DFT results

When Pb2ZrTiO6 (P4/mmm) is calculated with PBEsol, the lattice parameter along the a axis is 5.684 Å, the c-axis length is 4.061 Å, the volumetric mass density is 8.220 g/cc and the avg. NN distance r_NN is 2.149 Å.
We ran PBE on LaGdO3 (P3m1) (under biaxial strain of -1% in the (0001) plane) and found that its lattice parameter along the a axis is 3.808 Å, its c-axis length is 6.140 Å, its volumetric mass density is 7.413 g/cc, its avg. NN distance r_NN is 2.355 Å, its min. La–1NN distance is 2.341 Å and its longest center-to-vertex distance in the La coordination polyhedron is 2.626 Å.
When a two-dimensional structure of W2MoS6 is calculated with PBEsol, the lattice parameter along the a axis is 3.144 Å, the unit cell dimension b is 16.34 Å, the avg. NN distance r_NN is 2.395 Å and the distance between the outermost atomic planes is 3.133 Å.
We ran PBEsol on Sr2HfRuO6 (C2/m) (-0.5% biaxial strain in the (100) plane) and found that its lattice parameter along the a axis is 9.750 Å, its unit cell dimension b is 5.598 Å, its c-axis length is 5.644 Å, its volumetric mass density is 7.269 g/cc, its avg. NN distance r_NN is 2.090 Å and its min. O–1NN distance is 1.965 Å.
We ran PBEsol on Ga5Al3N8 (Cm) and found that its lattice parameter along the a axis is 10.24 Å, its unit cell dimension b is 6.309 Å, its c-axis length is 7.487 Å, its volumetric mass density is 5.097 g/cc, its avg. NN distance r_NN is 1.913 Å and its conventional-cell β is 133.1 deg.
When Sb2GaP3 (P-6m2) is calculated with PBE, the lattice parameter along the a axis is 4.557 Å, the c-axis length is 8.579 Å, the volumetric mass density is 4.372 g/cc and the avg. NN distance r_NN is 2.613 Å.
We ran PBE on AuCuSnBi (Pmm2) and found that its lattice parameter along the a axis is 4.350 Å, its unit cell dimension b is 5.482 Å, its c-axis length is 7.751 Å, its volumetric mass density is 10.57 g/cc and its avg. NN distance r_NN is 2.722 Å.
We ran r2SCAN on Cd3Zn2S3Se2 (Cm) (+2.25% uniaxial strain parallel to [001]) and found that its lattice parameter along the a axis is 13.44 Å, its unit cell dimension b is 4.046 Å, its c-axis length is 10.29 Å, its volumetric mass density is 4.921 g/cc, its avg. NN distance r_NN is 2.455 Å and its min. Se–1NN distance is 2.467 Å.
We ran PBE+U on K3Na11Co2O9 (P3) and found that its lattice parameter along the a axis is 6.747 Å and its c-axis length is 10.08 Å.
When LaMnGa2 (P4/mmm) (under biaxial strain of -2.4% in the (001) plane) is calculated with PBEsol, the lattice parameter along the a axis is 3.203 Å, the c-axis length is 7.224 Å, the volumetric mass density is 7.469 g/cc, the avg. NN distance r_NN is 2.783 Å, the min. Mn–1NN distance is 2.651 Å and the longest center-to-vertex distance in the Mn coordination polyhedron is 2.651 Å.
We ran r2SCAN on Co3NiSi8 (C2/m) (+1% uniaxial strain parallel to [010]) and found that its lattice parameter along the a axis is 12.48 Å, its unit cell dimension b is 3.799 Å, its c-axis length is 6.488 Å, its volumetric mass density is 5.049 g/cc, its avg. NN distance r_NN is 2.294 Å and its min. Co–1NN distance is 2.284 Å.
We ran PBEsol on SnGe9 (Imm2) (-0.8% uniaxial strain parallel to [001]) and found that its lattice parameter along the a axis is 4.081 Å, its unit cell dimension b is 20.42 Å, its c-axis length is 5.716 Å, its volumetric mass density is 5.387 g/cc, its avg. NN distance r_NN is 2.469 Å and its min. Ge–1NN distance is 2.452 Å.
When InGa2As2Sb (Imm2) (-2% biaxial strain in the (001) plane) is calculated with PBEsol, the lattice parameter along the a axis is 4.107 Å, the unit cell dimension b is 12.41 Å, the c-axis length is 6.057 Å, the volumetric mass density is 5.659 g/cc, the avg. NN distance r_NN is 2.502 Å and the min. Sb–1NN distance is 2.617 Å.
When CsH2PO4 (P2_1/m) (-1.5% uniaxial strain parallel to [001]) is calculated with r2SCAN, the lattice parameter along the a axis is 4.923 Å, the unit cell dimension b is 6.326 Å, the c-axis length is 7.764 Å, the volumetric mass density is 3.307 g/cc, the avg. NN distance r_NN is 1.465 Å and the min. P–1NN distance is 1.503 Å. As measured, CsH2PO4 (monoclinic, paraelectric room-temperature phase, P21/m) has a = 7.907, b = 6.388, c = 4.888 Å (300 K, powder X-ray diffraction, on the paper's own axes). As measured, unstrained CsH2PO4 (monoclinic, P21/m) has a density of 3.2 g/cm³.
We ran PBEsol on Zr2Ti3 (R-3m) and found that its lattice parameter along the a axis is 4.682 Å, its c-axis length is 14.73 Å, its volumetric mass density is 5.809 g/cc and its avg. NN distance r_NN is 2.763 Å.
We ran r2SCAN on GaAl6P7 (Cm) (-1% biaxial strain in the (010) plane) and found that its lattice parameter along the a axis is 16.70 Å, its unit cell dimension b is 3.897 Å, its c-axis length is 9.385 Å, its volumetric mass density is 2.629 g/cc, its avg. NN distance r_NN is 2.354 Å and its min. Ga–1NN distance is 2.353 Å.
We ran PBE on Au2NaClBr2 (P3m1) (at a pressure of 2 GPa) and found that its lattice parameter along the a axis is 4.155 Å, its c-axis length is 9.296 Å, its volumetric mass density is 7.314 g/cc, its avg. NN distance r_NN is 2.800 Å, its min. Au–1NN distance is 2.803 Å and its longest center-to-vertex distance in the Au coordination polyhedron is 2.894 Å.
We ran PBE on GeSiO4 (C2) (at a pressure of 3 GPa) and found that its lattice parameter along the a axis is 4.792 Å, its unit cell dimension b is 8.859 Å, its c-axis length is 8.183 Å, its volumetric mass density is 3.150 g/cc, its avg. NN distance r_NN is 1.653 Å and its min. Si–1NN distance is 1.611 Å.
We ran PBE on Ti8C5 (R-3m) (+1.5% uniaxial strain parallel to [0001]) and found that its lattice parameter along the a axis is 6.119 Å, its c-axis length is 15.10 Å, its volumetric mass density is 4.508 g/cc, its avg. NN distance r_NN is 2.119 Å, its min. Ti–1NN distance is 2.108 Å and its longest center-to-vertex distance in the Ti coordination polyhedron is 2.172 Å. When unstrained Ti8C5 (trigonal ordered, R-3m) is measured, a = 6.115, c = 14.9 Å.
When Ni3Sn2Bi2 (Cm) (at a pressure of 9 GPa) is calculated with PBEsol, the lattice parameter along the a axis is 12.10 Å, the unit cell dimension b is 4.023 Å, the c-axis length is 5.245 Å, the volumetric mass density is 11.21 g/cc and the avg. NN distance r_NN is 2.561 Å.
When IrNiGe (P6_3/mmc) is calculated with PBEsol, the lattice parameter along the a axis is 4.169 Å, the c-axis length is 5.262 Å, the volumetric mass density is 13.56 g/cc and the avg. NN distance r_NN is 2.482 Å.
We ran rev-vdW-DF2 on Li2Co3F8 (R-3m) and found that its lattice parameter along the a axis is 5.904 Å, its c-axis length is 14.89 Å, its volumetric mass density is 3.797 g/cc, its avg. NN distance r_NN is 2.004 Å, its min. Co–1NN distance is 2.033 Å and its longest center-to-vertex distance in the Co coordination polyhedron is 2.037 Å.
We ran PBE on RbPdIn (F-43m) (at a pressure of 1.5 GPa) and found that its lattice parameter along the a axis is 7.127 Å, its volumetric mass density is 5.628 g/cc, its avg. NN distance r_NN is 3.086 Å and its mean distance d_avg of the 4 nearest atoms from the Rb site is 3.086 Å.
When Si3Ge2C3 (Cmm2) (under biaxial strain of +0.75% in the (001) plane) is calculated with PBE, the lattice parameter along the a axis is 6.743 Å, the unit cell dimension b is 6.854 Å, the c-axis length is 4.742 Å, the volumetric mass density is 4.024 g/cc, the avg. NN distance r_NN is 2.028 Å and the min. C–1NN distance is 1.965 Å.